Formula, Symmetry, Case, Method, Volume [Å³ per atom], experiment
Ga6AsP5, "C222, orthorhombic", uniaxial [010] strain of -1.6%, PBEsol, 20.4, -
AgAlHBr3, P1, -, PET-MAD-S 1.6 (machine-learned potential), 29.7, -
antifluorite Mg2C, -, uniaxial [111] strain of -1%, r²SCAN, 13.2, -
NbRu5CoAl5, I-4m2, -, PET-OMat-S (machine-learned potential), 13.7, -
AgIn, Pm-3m, -, PBEsol, 20.0, -
ZrMnGe (zirconium manganese germanide), "I4/mmm, tetragonal", uniaxial [001] strain of +1.5%, BEEF-vdW, 16.7, -
Ge4Sn3Se2Te5, R3m, -, PET-OMat-S (machine-learned potential), 29.1, -
intermetallic WCo2Zn, "P4/mmm, tetragonal", -, HSE06, 12.1, -
Hg3Zn3Se4Te2, "P3m1, trigonal", uniaxial [0001] strain of -3%, r²SCAN, 27.7, -
Ga4CO4, "Cmc2_1, orthorhombic", -, TPSS, 14.0, -
C7H7NO3S, P-1, -, r2SCAN+D4, 9.8, "volume = 10.10 Å³/atom (120 K, diffraction)"
In5PAs4, Imm2, +1.5% biaxial strain in the (100) plane, GFN1-xTB (tight binding), 28.2, -